Q: What does DFT-r2SCAN give for NbNiAl [F$\bar{4}$3m, no. 216]?
A: The atomic volume is 15.8 Å3/atom.

Q: What does mTASK give for ZrMn$_2$O$_6$ [P$\bar{3}$1m, no. 162] (remark: not the ground state)?
A: The largest local magnetic moment (spin contribution) is 3.112 μ_B.

Q: What does DFT-r2SCAN give for Sc$_2$Ru$_4$BCSi$_2$ [Amm2, no. 38]?
A: The density is 7.173 g cm⁻³, the mean NN distance is 2.234 angstrom, the a-axis lattice constant is 5.698 angstrom, the cell length b is 5.694 angstrom, the length of lattice vector c is 8.179 angstrom and the average distance from the Ru site to its 4 nearest neighbors is 2.268 angstrom.

Q: What does r2SCAN+SOC give for SrCaLa$_2$Pt [P4/mmm, no. 123]?
A: The D(E) averaged from about 0.2 eV below to about 0.2 eV above E$_F$ is 1.030 states/eV per atom.

Q: What does DFT-HSE06 give for ordered LiIn$_{0.5}$Al$_{0.5}$Se$_{0.5}$S$_{1.5}$ [P1, no. 1] (under biaxial strain of +1.6% in the (001) plane, other dimensions fixed)?
A: The wavenumber of the lowest-lying optical phonon at the Brillouin zone centre (negative if imaginary) is 92.23 1/cm.

Task: estimate the DFT (LDA) result for Y$_2$NS [P6$_3$/mmc, no. 194].
Answer: D(E) averaged from about 0.2 eV below to about 0.2 eV above E$_F$ 0.341 states/eV per atom

Task: estimate the DFT-PBEsol result for ordered Mg$_{0.5}$Zn$_{0.5}$BeS$_2$ [P$\bar{4}$2m, no. 111] (+1% equibiaxial strain in (001)) (remark: without LO-TO splitting).
Answer: highest-frequency Γ mode without LO–TO splitting 550 1/cm

Q: What does MS2 give for ScHfGa$_6$ [P4/mmm, no. 123] (remark: doubtful)?
A: The D(E) averaged from about 0.2 eV below to about 0.2 eV above E$_F$ is 0.241 states/eV per atom.

Task: estimate the DFT-PBEsol result for germanium dioxide [I$\bar{4}$m2, no. 119].
Answer: atomic volume 17.1 Å3/atom
Experiment gives GeO2 (P42/mnm) a volume of 9.22 Å³/atom (diffraction).

Task: estimate the r2SCAN+rVV10 result for V$_3$Se$_2$ [I4/mmm, no. 139] (using the V$_3$S$_2$ cell parameters).
Answer: mean NN distance 2.494 angstrom and average distance from the Se site to its 5 nearest neighbors 2.494 angstrom

Q: What does TPSS give for ordered Zr$_{0.5}$Ti$_{0.25}$Hf$_{0.25}$O$_2$ [C222, no. 21] (remark: doubtful: it includes the strain energy of another functional's geometry)?
A: The ΔE$_f$ is -3.39 eV atom⁻¹.

Q: What does mBEEF give for SrCaAg2Zn2Si4 [C222]?
A: The ΔE$_f$ is -0.28 eV atom⁻¹.

Q: What does DFT-r2SCAN give for ordered GaP$_{0.25}$As$_{0.5}$Sb$_{0.25}$ [R3m, no. 160] (remark: without LO-TO splitting)?
A: The highest-frequency Γ mode without LO–TO splitting is 360 1/cm.

Q: What does DFT-r2SCAN give for ordered MgAs$_{0.5}$P$_{3.5}$ [P1, no. 1] (-2% equibiaxial strain in (001))?
A: The computed smallest direct gap is 0.758 eV.

Q: What does SevenNet-0 (machine-learned potential) give for ordered Mg$_{0.25}$Zn$_{0.75}$Se$_{0.5}$Te$_{0.5}$ [P3m1, no. 156] (under biaxial strain of -3.6% in the (0001) plane, other dimensions fixed)?
A: The E(ε) − E(0) is 23.93 meV per atom and the mean biaxial stress (tension positive) is -4.160 GPa.

Task: estimate the SevenNet-l3i5 (machine-learned potential) result for Ba$_2$Au [P$\bar{3}$m1, no. 164].
Answer: atomic volume 51.7 Å3/atom

Q: What does DFT-PBEsol give for VPd [Pmma]?
A: The atomic volume is 13.6 Å3/atom.

Task: estimate the HSE12s result for Y$_4$BiAsO$_4$ [Cmmm, no. 65].
Answer: D(E) averaged from about 0.4 eV below to about 0.4 eV above E$_F$ 0.119 states/eV per atom, G$_H$ 36.04 GPa, aggregate Young's modulus Y (VRH) 94.11 GPa, Γ-point frequency of the computational cell's topmost phonon branch 639.7 1/cm, ν$_H$ 0.306 and longitudinal wave velocity of the polycrystalline aggregate 4.586 km s⁻¹

Q: What does DFT-r2SCAN give for La$_2$Ga$_2$O$_2$Se$_3$S [Pmc2$_1$, no. 26] (remark: doubtful)?
A: The hole conductivity effective mass (directional harmonic mean) is 0.540 m₀.

Task: estimate the RPA@r2SCAN result for K$_2$SnH$_6$ [P$\bar{3}$m1, no. 164].
Answer: ΔE$_f$ -0.02 eV atom⁻¹

Q: What does DFT-HSE06 give for Al$_3$NAs$_2$ [I$\bar{4}$m2, no. 119]?
A: The computed E$_g$ is 0.99 eV.

Task: estimate the DFT-HSE06 result for ordered Ta$_2$Ge$_{0.5}$Si$_{0.5}$N [P$\bar{6}$m2, no. 187].
Answer: computed E$_g$ 0.00 eV

Task: estimate the DFT-r2SCAN result for Au$_2$ZnSiO$_4$ [I$\bar{4}$, no. 82] (remark: without LO-TO splitting).
Answer: highest-frequency Γ mode without LO–TO splitting 877 1/cm

Q: What does DFT-r2SCAN give for pentalithium gallate [P2/m, no. 10]?
A: The computed E$_g$ is 4.68 eV.

Task: estimate the SOGGA result for MgHfPd2 [Fm-3m].
Answer: wavenumber of the lowest-lying optical phonon at the Brillouin zone centre (negative if imaginary) 105.8 1/cm

Task: estimate the DFT-r2SCAN result for BaSr$_5$Ga$_6$ [Cm, no. 8].
Answer: Γ-point frequency of the computational cell's topmost phonon branch 224.3 1/cm and mixing energy relative to BaGa and SrGa in the R$\bar{3}$m structure 3.112 meV per atom

Task: estimate the DFT-PBEsol result for ordered MgS$_{0.5}$Se$_{0.5}$ [I$\bar{4}$2d, no. 122] (remark: without LO-TO splitting).
Answer: highest-frequency Γ mode without LO–TO splitting 333 1/cm

Q: What does DFT-PBEsol give for Na$_3$ScO$_3$ [Pm$\bar{3}$m, no. 221]?
A: The wavenumber of the lowest-lying optical phonon at the Brillouin zone centre (negative if imaginary) is -64.54 1/cm, the mean electronic dielectric constant ε$_∞$ is 3.897, the orientationally averaged refractive index in the long-wavelength limit is 1.974 and the birefringence (n$_e$ − n$_o$) is 0.000.

Q: What does DFT-PBEsol give for KLaZr2O6 [P4/mmm]?
A: The computed E$_g$ is 3.02 eV.

Task: estimate the DFT-r2SCAN result for CoNi$_3$Cu$_2$Sn$_2$ [Fmmm, no. 69] (external pressure of 6 GPa).
Answer: D(E) averaged from about 0.2 eV below to about 0.2 eV above E$_F$ 0.402 states/eV per atom

Task: estimate the DFT-HSE06 result for BAl$_4$As$_4$Sb [I$\bar{4}$m2, no. 119].
Answer: computed E$_g$ 0.98 eV

Q: What does r2SCAN+D3(BJ) give for ordered In$_{0.75}$Ga$_{0.25}$Se$_{0.75}$S$_{0.25}$ [R3m, no. 160] (external pressure of 1 GPa)?
A: The a-axis lattice constant is 3.889 angstrom, the length of lattice vector c is 48.70 angstrom, the density is 5.334 g cm⁻³, the mean NN distance is 2.558 angstrom, the smallest first-neighbour distance of gallium is 2.497 angstrom and the distance from gallium to the furthest atom in its first coordination sphere is 2.600 angstrom.